{"formula": "RhPb", "sg": "P6/mmm, no. 191", "xc": "r²SCAN+rVV10", "bulk modulus K [GPa]": 132}
{"formula": "Mg2HgZn2S5", "sg": "C2", "xc": "r²SCAN+rVV10", "net spin moment [μ_B/atom]": 0.00}
{"formula": "Ba2Cu2ThS5", "sg": "C2/m, no. 12", "case": "neutral missing S atom", "xc": "DFT (r2SCAN)", "total magnetic moment change ΔM upon vacancy formation [μ_B]": 0.00}
{"formula": "Ti4WSi5As5", "sg": "P4/n", "xc": "DFT (r2SCAN)", "net spin moment [μ_B/atom]": 0.00}
{"formula": "Cu6Ge4Si6P12S", "sg": "I-43m", "xc": "r²SCAN+rVV10", "average volume per atom [A^3/atom]": 17.6}
{"formula": "InAl3Sb4", "sg": "Pmc21", "xc": "DFT (r2SCAN)", "bulk modulus K [GPa]": 52}
{"formula": "NiHf(BO3)2", "sg": "R-3", "xc": "r²SCAN+U", "average volume per atom [A^3/atom]": 9.7}
{"formula": "BaAl2ThO6", "sg": "P-1, no. 2", "xc": "DFT (r2SCAN)", "net spin moment [μ_B/atom]": 0.00}
{"formula": "Ca3Cd2As2Se2", "sg": "R-3m, no. 166", "xc": "DD-RSH-CAM with spin-orbit coupling", "calculated DD-RSH-CAM minimum direct gap minus fundamental gap [eV]": 0.00}
{"formula": "CrVO4-type indium vanadate", "xc": "G₀W₀@r²SCAN (with r²SCAN's spin-orbit coupling added)", "calculated minimum direct band gap (G0W0+SOC) [eV]": 5.35, "calculated G0W0+SOC direct–fundamental gap difference [eV]": 0.00}
{"formula": "CuRu2Cl6", "sg": "Cm, no. 8", "xc": "DFT (r2SCAN)", "remark": "the magnetic order is undecided", "net spin moment [μ_B/atom]": 0.00}
{"formula": "GaAlS3", "sg": "Pnma, no. 62", "xc": "r²SCAN+rVV10", "net spin moment [μ_B/atom]": 0.00}
{"formula": "spinel manganese ferrite", "sg": "Fd-3m, no. 227", "case": "start: HSE06", "xc": "spin-polarised G₀W₀@HSE06", "HSE06+G0W0 offset of the lowest empty d level above the conduction band minimum [eV]": 0.00}
{"formula": "Y10Rh3Pd27", "sg": "I4/m, no. 87", "xc": "DFT (PBEsol)", "bulk modulus K [GPa]": 150}
{"formula": "Mg5RhPd5Pb", "sg": "P4/mmm", "case": "(001) surface", "xc": "DFT (r2SCAN)", "surface formation energy [J/m²]": 0.64}
{"formula": "In17PaMo2TcO36", "sg": "P1", "xc": "DFT (r2SCAN)", "enthalpy of formation [eV per atom]": -1.96}
{"formula": "La3In2Al3O12", "sg": "Ia-3d", "xc": "DFT (r2SCAN)", "bulk modulus K [GPa]": 155}
{"formula": "Ni2PtTe2", "sg": "P21/m, no. 11", "xc": "DFT (r2SCAN)", "net spin moment [μ_B/atom]": 0.00}
{"formula": "Ca2HfO4", "sg": "P4122, no. 91", "xc": "hybrid DFT (HSE06)", "calculated energy band gap [eV]": 5.94}
{"formula": "(001) NaAgMoO4 surface", "sg": "Imma, no. 74", "xc": "DFT (r2SCAN)", "ionization energy [eV]": 6.05}
{"formula": "(10-1) BeB10C4 surface", "sg": "C2, no. 5", "xc": "DFT (r2SCAN)", "surface formation energy [J/m²]": 2.37}
{"formula": "(301) KNa2SbSe3 surface", "sg": "P213, no. 198", "xc": "r²SCAN+rVV10", "surface formation energy [J/m²]": 0.39}
{"formula": "LiBeVO4", "sg": "I-4, no. 82", "case": "gap: HSE06, wavelength: 589, thickness: 500", "xc": "an independent-particle absorption spectrum (r²SCAN+U, shifted to HSE06's gap)", "calculated energy of the absorption threshold above the fundamental gap [eV]": 0.07, "n at 589 nm": 1.95, "birefringence Δn at 589 nm": 0.050}
{"formula": "Sc3MgCu8", "sg": "P3m1, no. 156", "xc": "DFT (r2SCAN)", "remark": "−1.51 eV on another face", "ΔE_ads(OH) at the r²SCAN level [eV]": -2.54}
{"formula": "NaBeB3O6", "sg": "C2221, no. 20", "xc": "DFT (PBEsol)", "calculated energy band gap [eV]": 4.80}
{"formula": "BaY2Hf4Se12", "sg": "C2/m", "xc": "DFT (r2SCAN)", "G [GPa]": 17, "Young's modulus of elasticity [GPa]": 42}
{"formula": "Pb3Zr12O10", "sg": "Fm-3m, no. 225", "xc": "DFT (r2SCAN)", "enthalpy of formation [eV per atom]": -2.28}
{"formula": "CuGeAsSe", "sg": "R3m, no. 160", "case": "neutral missing Se atom, Se-rich conditions", "xc": "DFT (r2SCAN)", "ΔEf [eV]": 1.80}
{"formula": "germanium nitride (Ge3N4)", "sg": "P63/m, no. 176", "xc": "DFT (r2SCAN)", "bulk modulus K [GPa]": 126, "experiment": "Ge3N4 (Fd-3m): bulk modulus 322 GPa (laser ultrasonics)"}
{"formula": "Tl32BiO3(PO4)(P2O7)7", "sg": "P3m1", "xc": "DFT (r2SCAN)", "average volume per atom [A^3/atom]": 17.0}
{"formula": "NaLi2Sr8Cu2Si4Cl5", "sg": "R-3m", "xc": "HSEsol", "enthalpy of formation [eV per atom]": -1.18}
{"formula": "Zn2SiS4", "sg": "C2221, no. 20", "xc": "DFT (r2SCAN)", "energy relative to competing phases [meV atom⁻¹]": 62}